We ran HSE on WCs2O4 in R3m and found that its V/N is 31.6 Å³ per atom.
We ran r²SCANh on ilmenite-type SnCaO3 and found that its V/N is 13.3 Å³ per atom. Measurements on it find a volume of 13.29 Å³/atom (diffraction).
When PbPdYb2 in Fm-3m is calculated with GGA-PBE, the V/N is 25.3 Å³ per atom.
We ran rev-vdW-DF2 on Rb3I2 in R32 and found that its V/N is 59.9 Å³ per atom.
When AlMnSi in P4/nmm is calculated with GGA-PBE, the V/N is 14.0 Å³ per atom.
We ran r²SCAN on HfCaS3 in Pnma and found that its V/N is 21.9 Å³ per atom.
When FePa in Cmcm is calculated with r²SCAN, the V/N is 17.9 Å³ per atom.
When TiHfBa2O6 in Amm2 is calculated with r²SCAN, the V/N is 13.9 Å³ per atom.
When InCuNa2Br6 in R3 is calculated with r²SCAN+rVV10, the V/N is 27.9 Å³ per atom.
We ran r²SCAN on BaLiI3 in Cmcm and found that its V/N is 37.1 Å³ per atom.
We ran HSE on xenotime YPO4 in I41/amd and found that its V/N is 12.0 Å³ per atom. As measured, it has a volume of 11.87 Å³/atom (diffraction).
When HBO2 in P21 is calculated with r²SCAN+rVV10, the V/N is 6.3 Å³ per atom. As measured, HBO2 (P21/c) has a volume of 8.79 Å³/atom (183 K, diffraction).